Calculated properties

Compound	Symmetry	System	experiment	Functional	Result
Al2HfO5	Cmcm	(110) slab	-	DFT (r2SCAN)	E_surf 1.30 J/m^2
Y2Pt4GaPb	P-3m1	-	-	DFT (PBEsol)	net spin moment 0.00 μ_B/atom
Fe4NiSn4	C2/m	-	-	DFT (r2SCAN)	compression modulus 77 GPa
Li3VO4	I-42m	-	Li3VO4 (Pmn21): volume 10.65 Å³/atom (diffraction)	DFT (r2SCAN)	volume per atom 10.5 Å³/atom
PtAg2	Cmcm	-	-	r2SCAN+rVV10	elastic shear modulus 45 GPa; tensile modulus 123 GPa
Ca7Mg16BeF48	Cm	-	-	r2SCAN0	formation enthalpy -3.97 eV/atom
K2CaBr4	Pbam	-	-	r2SCAN+rVV10	crystallographic density Dx 3.09 g/cc; ΔE vs. competing phases 3 meV/atom; cohesive energy Ec 3.56 eV/atom
Nb3S4	Pnnm	-	-	r2SCAN+rVV10	volume per atom 17.5 Å³/atom